Calculated properties

r2SCAN meta-GGA predicts that ordered CuBTe0.5Se1.5(30-1) (C2, #5) has a specific surface energy of 0.36 J m⁻².

r2SCAN meta-GGA predicts that Y2AuSn intermetallic (Amm2, #38) has a total magnetic moment per atom of 0.00 μB/atom.

r2SCAN meta-GGA predicts that the (100) surface of ZrMnSi2 (zirconium manganese silicide) (Immm, #71) has a work function φ of 4.10 eV.

r2SCAN meta-GGA gives NaSrP (sodium strontium phosphide) (P-62m, #189) a V/N of 25.4 A^3/atom.

HSE06+D3 predicts that AgBSe2 (I-42d, #122) has a computed band gap of 2.46 eV.

r2SCAN meta-GGA gives Mn3FeSi4 (manganese iron silicide) (R3, #146) a total magnetic moment per atom of 0.90 μB/atom.

r2SCAN meta-GGA predicts that defect chalcopyrite ZnGa2Te4 (I-4) has a shear modulus μ of 22 GPa and a Young's modulus of 55 GPa.

r2SCAN meta-GGA gives Ca2ZnN (calcium zinc nitride) (Cmcm, #63) an incompressibility of 47 GPa.

r²SCAN+rVV10 predicts that RbK2Ag3Sb2 (rubidium potassium silver antimonide) (R-3m, #166) has a total magnetic moment per atom of 0.00 μB/atom.

r2SCAN meta-GGA predicts that FeCo4Al3 intermetallic (R-3m, #166) has a mass per unit volume of 6.82 g/cm^3, an energy above the lowest-energy combination of other phases of 34 meV atom⁻¹, a cohesion energy of 4.72 eV/atom and an electronic density of states at the Fermi level N(E_F) of 0.39 per eV per atom.

r2SCAN meta-GGA gives the (010) surface of YFe6Ga6 intermetallic (Immm, #71) a specific surface energy of 1.60 J m⁻².

r2SCAN meta-GGA gives the (211) surface of Hf2N (dihafnium nitride) (P4_2/mnm, #136) a specific surface energy of 2.43 J m⁻².

r2SCAN meta-GGA gives β-strontium cyanamide a V/N of 17.2 A^3/atom. In experiments on it, the volume is 17.12 Å³/atom (293 K, diffraction).

r2SCAN meta-GGA predicts that the (100) surface of Nb3Al2 intermetallic (P4/mbm, #127) has a specific surface energy of 2.42 J m⁻².

r²SCAN+DMFT at 600 K with a fixed double counting, paramagnetic predicts that WMn2B4 (tungsten manganese boride) (Immm, #71) has a DMFT-calculated electronic gap of the paramagnet of 0.0 eV, a largest equal-time local moment along one axis in DMFT of 2.23 μB and a maximum persistent local magnetic moment along one axis in the paramagnetic state (DMFT) of 1.28 μB.

r2SCAN meta-GGA gives the (30-2) surface of Pr2Sm3Sn4 intermetallic (P2_1/c, #14) a work function φ of 3.26 eV.

HSE06 hybrid DFT predicts that CuTaO3 (copper tantalum oxide) (R-3c, #167) has a computed band gap of 2.10 eV. Experimentally, it has a band gap of 2.23 eV (powder, diffuse reflectance).

r2SCAN meta-GGA gives YPd4Al8 intermetallic (I4/mmm, #139) a mass per unit volume of 5.82 g/cm^3, an energy above the lowest-energy combination of other phases of 38 meV atom⁻¹, a cohesion energy of 4.54 eV/atom and an electronic density of states at the Fermi level N(E_F) of 0.25 per eV per atom.

PBEsol+DMFT at 600 K, paramagnetic gives CoPt3O6 (cobalt platinum oxide) (Cmmm, #65) a largest equal-time local moment along one axis in DMFT of 2.93 μB, a maximum persistent local magnetic moment along one axis in the paramagnetic state (DMFT) of 2.91 μB and a paramagnetic DFT+DMFT gap of 0.42 eV.

r2SCAN meta-GGA gives cubic strontium stannate a total magnetic moment per atom of 0.00 μB/atom.

r2SCAN meta-GGA predicts that anti-Ruddlesden-Popper Sr4P2O has a V/N of 26.4 A^3/atom.

r2SCAN meta-GGA gives rock-salt tin selenide a V/N of 27.2 A^3/atom. Experiment gives it a volume of 27.27 Å³/atom (diffraction).

r2SCAN meta-GGA predicts that Ba4Bi2O9 (barium bismuth oxide) (P-1, #2) has a V/N of 17.5 A^3/atom.

r2SCAN meta-GGA gives Ca2GaGeN(001) (P2_1/m, #11) an ionization potential (IP) of 2.49 eV.